Simulation summary

| crystal | symmetry | functional | volume at 300 K with vibrations by r2SCAN [Å³ per atom] | observed |
|---|---|---|---|---|
| TmRu3B2 | P6/mmm | r2SCAN, at 300 K with vibrations | 13.02 | volume 12.97 Å³/atom (diffraction) |